Calculated properties

ordered In₀.₄Ga₀.₆N [C2], -3% uniaxial strain along [010]
functional: GGA-PBEsol
average volume per atom: 12.8 Å³ per atom

ordered Sc₀.₇₅Al₀.₂₅N [C2/m]
functional: DFT-LDA
average volume per atom: 10.3 Å³ per atom

Bi₅SbSe₆ [P3m1]
functional: SevenNet-0+D3(BJ) (machine-learned potential)
average volume per atom: 29.0 Å³ per atom

W₂Mo [Fmmm]
functional: GGA-PBEsol
average volume per atom: 15.6 Å³ per atom

Ba₂Ge₃ [Imm2]
functional: MACE-MPA-0 (machine-learned potential)
average volume per atom: 32.7 Å³ per atom

SbNbCl4I4 [Cmmm]
functional: PBE+D3(BJ)
average volume per atom: 31.5 Å³ per atom

Au₄Cu₂Pd₃In₃ [P3m1]
functional: MACE-MPA-0 (machine-learned potential)
average volume per atom: 20.1 Å³ per atom

Ti8C5 [R-3m], +1.5% biaxial strain in the (0001) plane
functional: GFN1-xTB (tight binding)
average volume per atom: 12.0 Å³ per atom

Mo₂SSeTe₂ [P3m1]
functional: PBE+D3(BJ)
average volume per atom: 21.0 Å³ per atom

trigonal tellurium [P3₁21], +2% uniaxial strain along [1-100]
functional: SevenNet-l3i5+D3(BJ) (machine-learned potential)
average volume per atom: 32.3 Å³ per atom
experiment: unstrained Te (P3121): volume = 33.99 Å³/atom (diffraction)

InGa₂Al₃N₆ [Cm]
functional: PET-OMat-S (machine-learned potential)
average volume per atom: 11.8 Å³ per atom

RbSrCrO₃ [Cmce]
functional: PBE+U
average volume per atom: 17.5 Å³ per atom

Zr₃GeO₈ [Pmmm]
functional: GGA-PBEsol
average volume per atom: 12.0 Å³ per atom
experiment: Zr3GeO8 (I-42m): volume = 10.91 Å³/atom (diffraction)

HfZrTi₂O₈ [P2]
functional: r2SCAN meta-GGA
average volume per atom: 12.8 Å³ per atom

18R-ZnS [R3m]
functional: PET-OMat-S (machine-learned potential)
average volume per atom: 20.2 Å³ per atom
experiment: ZnS (P63mc): volume = 19.81 Å³/atom (diffraction)

Fe₅Co₃ [Cmmm]
functional: SevenNet-0 (machine-learned potential)
average volume per atom: 11.4 Å³ per atom